First-principles data

According to GGA-PBE, intermetallic TaOs in P4/mmm, no. 123 has a cell volume per atom of 16.2 Å^3/atom. According to GGA-PBE, NiP (nickel phosphide) in Pbca, no. 61 has a cell volume per atom of 12.8 Å^3/atom. Experiment gives it a volume of 12.72 Å³/atom (diffraction).